PET-OMAD-S (machine-learned potential) gives Al2SrP2 (P63/mmc) an atomic volume of 22.3 Å3/atom.
revTPSS gives BaCu2Te2 (I4/mmm) an atomic volume of 25.0 Å3/atom.
MS-PBEl gives Nb2BP (P63/mmc) an atomic volume of 14.1 Å3/atom.
HSE06+D3 predicts that SbSeBr (P21/m) has an atomic volume of 31.5 Å3/atom.
PET-OMAD-S (machine-learned potential) gives Sr2SeTe (R-3m) an atomic volume of 32.8 Å3/atom.
GGA-PBEsol predicts that Li7Co (I4/mmm) has an atomic volume of 16.5 Å3/atom.
OFR2 gives GeTe2 (germanium ditelluride) (P41212) an atomic volume of 32.9 Å3/atom.
OFR2 gives baddeleyite-type hafnium oxide (+3% uniaxial strain along [001]) an atomic volume of 11.5 Å3/atom. Experiment gives unstrained HfO2 (P21/c) a volume of 11.53 Å³/atom (diffraction).
GGA-PBEsol gives Al2GaN3 (Immm) (-1.5% biaxial strain in the (010) plane) an atomic volume of 8.5 Å3/atom.
HSE predicts that Ru2PdPtO8 (Immm) has an atomic volume of 10.4 Å3/atom.
LDA predicts that CoV3Ta2 (R-3m) has an atomic volume of 13.6 Å3/atom.
GGA-PBEsol predicts that AlAg (I41/amd) has an atomic volume of 16.2 Å3/atom. As measured, AlAg (R-3m) has a volume of 17.18 Å³/atom (diffraction).
GFN1-xTB (tight binding) predicts that HfZrTaNb5S12 (P1) has an atomic volume of 20.3 Å3/atom.
PET-OMAD-S+D3(BJ) (machine-learned potential) predicts that Cs2SiP2 (Ibam) has an atomic volume of 29.8 Å3/atom. Experimentally, it has a volume of 32.66 Å³/atom (diffraction).
GGA-PBEsol gives ZnHgCd2Te4 (Pm) an atomic volume of 32.6 Å3/atom.
r²SCAN predicts that HfScBa2O6 (Fm-3m) has an atomic volume of 14.6 Å3/atom.
MS-B86bl gives ZrCu4Al (F-43m) an atomic volume of 13.8 Å3/atom.
MACE-MPA-0 (machine-learned potential) predicts that HgSb2 (P-3m1) has an atomic volume of 31.2 Å3/atom.
r²SCAN predicts that La3LuS4 (Cmmm) has an atomic volume of 24.0 Å3/atom.
r²SCAN gives wurtzite BAs (P63mc) an atomic volume of 13.7 Å3/atom. In the lab, BAs (F-43m) shows a volume of 13.63 Å³/atom (diffraction).
SevenNet-0 (machine-learned potential) gives CdAl4P4Te (R3m) (+2% uniaxial strain along [11-20]) an atomic volume of 23.2 Å3/atom.
HSE gives GaCo4Y (F-43m) (-3% uniaxial strain along [001]) an atomic volume of 15.0 Å3/atom.
LDA predicts that InZnPtMg (F-43m) has an atomic volume of 16.4 Å3/atom.
LDA predicts that Ag2Li2SeTe (P-6m2) (remark: doubtful: it relaxed to a cell whose proportions differ from the given one's by over 8%) has an atomic volume of 19.3 Å3/atom.